Computed values

MACE-MPA-0 (machine-learned potential) predicts that Sr2FeMoO6 in P4/mmm, tetragonal (P4/mmm order with 67% unlike pairs) has a volume of 13 Å3/atom. When Sr2FeMoO6 (I4/mmm) is measured, the volume is 12.28 Å³/atom (diffraction).